Calculated properties

Within DFT-r2SCAN, CuCo3Ti4 [Pmmm, orthorhombic] (remark: doubtful) is found to have a volume of 13.6 Å³ per atom.
Within DFT-HSE06, SnInMn [I4mm, tetragonal] is found to have a volume of 23.0 Å³ per atom.
Within PET-OMAD-S (machine-learned potential), Cu3SbSe4 [I-42m] is found to have a volume of 22.1 Å³ per atom. Experiment gives it a volume of 22.59 Å³/atom (diffraction).
Within HISS, Al2Ir3V [P4/mmm, tetragonal] is found to have a volume of 13.2 Å³ per atom.
Within DFT-PBEsol, Ru2HfSi2 [I4/mmm, tetragonal] is found to have a volume of 15.2 Å³ per atom.
Within SevenNet-l3i5 (machine-learned potential), IrKTe2 [P-3m1, trigonal] is found to have a volume of 28.9 Å³ per atom.
ScNiF6 [R-3] was studied in DFT-r2SCAN, where its volume equals 12.9 Å³ per atom.
Within PET-OMat-S+D3(BJ) (machine-learned potential), LiBaP [P-6m2] is found to have a volume of 24.5 Å³ per atom.
HgCd3S2Te2 [R3m, rhombohedral] was studied in PET-OMAD-S (machine-learned potential), where its volume equals 29.4 Å³ per atom.
In2ZnTe2Se2 [C2, monoclinic] was studied in DFT-HSE06, where its volume equals 31.2 Å³ per atom.
Within r²SCAN+SOC, Ru4Ca2Sr2SiGe3 [I4mm, tetragonal] (+2.4% biaxial strain in the (001) plane) is found to have a volume of 22.2 Å³ per atom.
Within PET-MAD-S 1.6 (machine-learned potential), CdZnSnSe4 [I-4] (+2% biaxial strain in the (001) plane) is found to have a volume of 28.0 Å³ per atom.
Within optB88-vdW, Mo2WS2Se4 [Cm, monoclinic] is found to have a volume of 20.4 Å³ per atom.
Within PET-OMat-S (machine-learned potential), Pb6S2Se3Te [C2/m, monoclinic] is found to have a volume of 30.0 Å³ per atom.
TiAl3-type Pd3In [I4/mmm] (at 2.5 GPa) was studied in DFT-HSE06, where its volume equals 15.8 Å³ per atom.
Within r²SCAN+D3(BJ), Pt5S3Se5Te2 [P3m1] (-1% biaxial strain in the (0001) plane) is found to have a volume of 21.1 Å³ per atom.
Cr2Ta [Fd-3m, cubic] was studied in DFT-r2SCAN, where its volume equals 13.6 Å³ per atom. Measurements on Cr2Ta (P63/mmc) find a volume of 14.11 Å³/atom (diffraction).
IrMo [P4/mmm, tetragonal] was studied in DFT-r2SCAN, where its volume equals 14.8 Å³ per atom. In the lab, IrMo (Pmma) shows a volume of 14.64 Å³/atom (diffraction).
Zr3Ge [Pm-3m, cubic] was studied in r²SCAN+rVV10, where its volume equals 20.2 Å³ per atom.
Cd2SnGeP4 [I-4] (+3.6% biaxial strain in the (100) plane) was studied in OFR2, where its volume equals 24.4 Å³ per atom.
Li3SO4F [P-43m] was studied in HSE03+SOC, where its volume equals 10.2 Å³ per atom.
Within HSE06+D3(BJ), Bi3S3O2 [I4/mmm, tetragonal] (+3% uniaxial strain along [100]) is found to have a volume of 20.0 Å³ per atom. Measurements on unstrained Bi3S3O2 (I4/mmm) find a volume of 20.31 Å³/atom (diffraction).
Within DFT-r2SCAN, TiZrHf2N4 [P-6m2, hexagonal] is found to have a volume of 11.2 Å³ per atom.
Within DFT (LDA), Al2B3N4P [Imm2, orthorhombic] is found to have a volume of 8.6 Å³ per atom.
Within GFN1-xTB (tight binding), GaAl2PAs2 [P3m1] is found to have a volume of 22.2 Å³ per atom.
RhAcH6 [R-3m, rhombohedral] was studied in sX-LDA, where its volume equals 9.6 Å³ per atom.
ZnPt3CaSr [R3m, rhombohedral] (-0.75% uniaxial strain along [1-100]) was studied in DFT-PBEsol, where its volume equals 18.6 Å³ per atom.
SnMg3O [Pm-3m, cubic] was studied in DFT-r2SCAN, where its volume equals 16.4 Å³ per atom.
h-BN [P63/mmc] (-2.4% biaxial strain in the (0001) plane) was studied in r²SCAN+rVV10, where its volume equals 8.3 Å³ per atom. Experimentally, unstrained BN (P63/mmc) has a volume of 9.04 Å³/atom (diffraction).
full-Heusler MnCo2Sb was studied in SCAN+rVV10, where its volume equals 13.2 Å³ per atom.
epsilon-Ti2N (-1% biaxial strain in the (110) plane) was studied in DFT-r2SCAN, where its volume equals 12.1 Å³ per atom. In the lab, unstrained Ti2N (P42/mnm) shows a volume of 12.37 Å³/atom (diffraction).
RuCuAl2 [Cmme] was studied in DFT-PBEsol, where its volume equals 13.1 Å³ per atom.